Simulation summary

Crystal & Space group & expt. & Theory & Remark & Volume scaling exponent of the magnetic moment & Inverse volume compressibility [GPa] \\
\hline
MoCo$_{2}$Ir & #63 & - & DFT (r2SCAN) & - & 2.31 & 265 \\
ZrRu5Ga4 & P4/mmm & - & DFT (r2SCAN) & - & 5.06 & 213 \\
ScFe4P2 & P42/mnm & - & DFT (r2SCAN) & - & 1.17 & 129 \\
Sr$_{4}$P & #43 & - & r2SCAN+rVV10 & - & -0.69 & 18.6 \\
Suzuki-type Na$_{6}$MnCl$_{8}$ & - & - & r2SCAN+U & - & 0.00 & 23.7 \\
C14 ZrV$_{2}$ & - & ZrV2 (Fd-3m): bulk modulus = 135.1 GPa (resonant ultrasound spectroscopy) & DFT (r2SCAN) & - & 3.44 & 109 \\
Tb$_{5}$Sb$_{3}$ & #193 & - & r2SCAN+rVV10 & 4f moments left out & 0.62 & 73.7 \\
V$_{3}$Te$_{4}$ & #12 & - & DFT (r2SCAN) & - & 0.18 & 56.1 \\
MgIrAsO$_{6}$ & #163 & - & DFT (r2SCAN) & - & 0.23 & 132 \\
ScMn$_{6}$GaGe$_{5}$ & #187 & - & DFT (r2SCAN) & - & 1.00 & 130 \\
W$_{2}$CrIr$_{9}$ & #123 & - & DFT (r2SCAN) & - & 1.18 & 342 \\
Sc$_{4}$FeRh & #15 & - & DFT (r2SCAN) & - & 1.36 & 70.3 \\
Ti$_{5}$NbIn$_{4}$ & #123 & - & DFT (r2SCAN) & - & 3.53 & 97.4 \\
Fe$_{10}$Si & #12 & - & DFT (r2SCAN) & - & 0.66 & 180 \\
V$_{8}$Ga$_{2}$Al & #12 & - & DFT (r2SCAN) & - & 4.14 & 143 \\
La$_{2}$FeAl & #8 & - & DFT (r2SCAN) & - & 0.95 & 25.1 \\
La$_{5}$Ni$_{2}$Zn & #140 & - & DFT (r2SCAN) & - & 3.70 & 40.3 \\
Ti3FeIr2Ga2Al & Amm2 & - & DFT (r2SCAN) & - & 1.91 & 175 \\
Sc3Co2Ge3 & Cmcm & - & DFT (r2SCAN) & - & 2.18 & 115 \\
V$_{2}$MnFe & #123 & - & DFT (r2SCAN) & - & 1.44 & 113 \\
Zn$_{3}$MnCr$_{8}$Se$_{16}$ & #160 & - & DFT (r2SCAN) & - & 0.40 & 77.5 \\
Bi2MnRuO8 & Cmmm & - & r2SCAN+U & - & 0.65 & 156 \\
Mn$_{5}$Ga$_{2}$Al & #139 & - & DFT (r2SCAN) & - & 1.15 & 70.8 \\
Ca$_{2}$MnRuO$_{6}$ & #14 & - & r2SCAN+U & - & 1.27 & 145 \\
La$_{2}$YSb$_{2}$ & #127 & - & r2SCAN+rVV10 & - & 2.37 & 60.9 \\
TiCrCo$_{2}$ & #123 & - & DFT (r2SCAN) & - & 1.03 & 182 \\
MnCo$_{2}$ & #63 & - & DFT (r2SCAN) & - & 0.46 & 173 \\
Ba$_{3}$MnSb$_{2}$O$_{6}$ & #164 & - & r2SCAN+U & - & 0.37 & 76.8 \\
MnNi4Zn & C2/m & - & DFT (r2SCAN) & - & 1.04 & 172 \\
AgCrTaS$_{4}$ & #74 & - & DFT (r2SCAN) & - & 1.39 & 82.6 \\
ZrNi$_{2}$P$_{2}$ & #164 & - & DFT (r2SCAN) & - & 4.62 & 169 \\
TiCo$_{2}$Ni & #123 & - & DFT (r2SCAN) & - & 1.38 & 187 \\